DFT results

PET-OMat-S (machine-learned potential) run on CdHg4Se3Te2 [Imm2] finished: lowest Γ-point phonon frequency excluding acoustic modes (imaginary reported as negative) = 18.62 cm⁻¹
GGA-PBEsol run on Cs2Li2TiTe4 [C222] finished: bulk modulus B0 = 15 GPa
DFT-LDA run on Zr4Mo4Al3Ga [Amm2], +2.4% equibiaxial strain in (001) finished: DOS near EF (about ±0.4 eV) = 0.579 states/eV per atom
r²SCAN run on BaZrAsPO8 [Cm] finished: largest normal-mode wavenumber at the simulation cell's Brillouin-zone center = 1146 cm⁻¹
WC run on AlGaV2O8 [C2/m] (remark: doubtful: it includes the strain energy of another functional's geometry) finished: formation energy from the elements = -2.5 eV per atom
r2SCAN+SOC run on MgWCl6 [R-3] finished: DOS near EF (about ±0.2 eV) = 1.030 states/eV per atom
r²SCAN run on ZrHfNiSi3 [Amm2] finished: volume = 16 A^3/atom
CHGNet 0.3.0 (machine-learned potential) run on SnCSi [Imm2], -1.2% equibiaxial strain in (001) (remark: without LO-TO splitting) finished: ω_max(Γ) = 692 cm⁻¹
r²SCAN run on Ca2ScO3 [Immm] finished: volume = 13 A^3/atom
r2SCAN+SOC run on W2HfSi2C5 [P3m1], in the W2TiSi2C5 lattice finished: DOS near EF (about ±0.2 eV) = 0.451 states/eV per atom
GGA-PBEsol run on RbKNaP [F-43m] (remark: doubtful) finished: S-wave velocity of the polycrystalline material = 1.319 km/s, Debye temperature from elastic constants = 146.8 K
HSE run on Mg4PdCu [I422] finished: formation energy from the elements = -0.4 eV per atom
CHGNet 0.3.0 (machine-learned potential) run on BaMnWO6 [P312] finished: bulk modulus B0 = 74 GPa
r²SCAN run on Ca4YScSe6 [C2/m] (remark: without LO-TO splitting) finished: ω_max(Γ) = 230 cm⁻¹
HSE run on MgYScPt2 [I-4m2], +1.5% equibiaxial strain in (001) finished: volume = 21 A^3/atom
PET-OMAD-S (machine-learned potential) run on Ca6Mg2O [Fm-3m] finished: bulk modulus B0 = 27 GPa
SevenNet-l3i5+D3(BJ) (machine-learned potential) run on tetragonal germania, +3% [001]/[110] shear strain (remark: without LO-TO splitting) finished: ω_max(Γ) = 814 cm⁻¹ [expt.: unstrained GeO2 (rutile-type, P42/mnm): highest zone-centre phonon 873 cm⁻¹ (300 K, micro-Raman spectroscopy)]
HSE run on Ta3Pd2 [I4/mmm], -2% equibiaxial strain in (001) (remark: without LO-TO splitting) finished: ω_max(Γ) = 204 cm⁻¹
PET-OMat-S (machine-learned potential) run on La2CuNi2 [Immm] finished: volume = 20 A^3/atom
r²SCAN run on ordered Cd0.75Hg0.25Te [R3m], +2.25% axial strain in the [1-100] direction finished: volume = 36 A^3/atom
Tersoff (force field) run on zinc(II) oxide [P63mc], +0.5% equibiaxial strain in (11-20) finished: volume = 12 A^3/atom
GGA-PBEsol run on PtPd6Ag [Fm-3m], in the PtPd6Cu lattice finished: DOS near EF (about ±0.2 eV) = 1.435 states/eV per atom
HSE run on Cs2KCo3Se6 [C2/m], +1.2% equibiaxial strain in (100) finished: volume = 23 A^3/atom
r²SCAN run on Ni3PtSi8 [Pm-3m] finished: polycrystalline longitudinal sound velocity = 6.122 km/s, S-wave velocity of the polycrystalline material = 2.810 km/s, Debye temperature from elastic constants = 393.2 K
SG4 run on WCu4 [I4/mmm] finished: DOS near EF (about ±0.2 eV) = 0.412 states/eV per atom
GGA-PBEsol run on Ni2Ag3 [R-3m] (remark: without LO-TO splitting) finished: ω_max(Γ) = 242 cm⁻¹
MS2 run on alpha-iron disilicide, -0.8% equibiaxial strain in (001) finished: volume = 12 A^3/atom [expt.: unstrained FeSi2 (P4/mmm): volume 12.47 Å³/atom (diffraction)]
r²SCAN run on Na2CdSnO4 [I-4] finished: volume = 16 A^3/atom
HSE run on ordered Sn0.2Ge0.8 [R3m], under 1.5 GPa finished: calculated electronic band gap = 0.0 eV
SevenNet-l3i5 (machine-learned potential) run on MgTiIrGa [F-43m] finished: volume = 15 A^3/atom
r²SCAN run on CaLaPd2As2 [P-3m1], +2.4% axial strain in the [11-20] direction (remark: doubtful) finished: strain-induced change in total energy = 3.618 meV per atom
r2SCAN+D4 run on BaSrAl4O8 [P-31m] finished: formation energy from the elements = -3.4 eV per atom